First-principles data

At the r²SCAN+rVV10 level, ordered InP0.5As0.5 in R3m (biaxially strained by -1.2% in the (0001) plane) shows a calculated E_g^dir of 0.291 eV.

Experimentally, unstrained La2O3 (P-3m1) has a highest zone-centre phonon of 408 cm⁻¹ (single crystal, Raman spectroscopy). At the DFT (PBE) level, hexagonal La2O3 in P-3m1 (-2.4% biaxial strain in the (0001) plane, other dimensions held) (remark: without LO-TO splitting) shows a highest Γ-point phonon frequency of 454 cm⁻¹.

In the lab, GeMgN2 (Pna21) shows a band gap of 4.28 eV (film, optical transmittance). According to DFT (r2SCAN), orthorhombic GeMgN2 (biaxially strained by +1% in the (100) plane) has a calculated energy gap of 3.5 eV.

According to WC, C2HfSi in P63mc has an effective mass of electrons of 0.30 mₑ.

Experimentally, Co2B (I4/mcm) has a volume of 8.85 Å³/atom (diffraction). At the DFT (PBE) level, Co2B in I4/mcm shows a volume per atom of 9 Å^3/atom.

At the DFT (PBE) level, GeMgO4Zn in I212121 (uniaxially strained by -1.2% along [010]) shows a volume per atom of 13 Å^3/atom.

According to HSEsol, a 2D slab of tantalum rhodium sulfide (TaRhS4) has a calculated E_g^dir of 0.987 eV.

According to DFT (PBEsol), the Fe-Co-Ni compound Fe5Co4Ni in R-3m (remark: doubtful: the average over energy may be far from the value at the Fermi level itself, and can even change the other way) has a density of states within about 0.2 eV of the Fermi energy of 1.020 states/eV per atom and a spin polarization P close to the Fermi level of -71.35 %.

According to DFT (r2SCAN), the Co-Ni-Cu compound CoNiCu2 in P4mm has a magnetic moment per atom of 0.6 μB per atom.

According to DFT (PBE), calcium cobalt arsenide (Ca2Co12As7) in P-3 has a magnetic moment per atom of 0.1 μB per atom.

At the MACE-MPA-0 (machine-learned potential) level, InNbS4 in I-4 (remark: without LO-TO splitting) shows a highest Γ-point phonon frequency of 400 cm⁻¹.

According to HSE06@PBE, a 2D slab of tin cadmium selenide (SnCdSe2) has a calculated energy gap of 2.1 eV.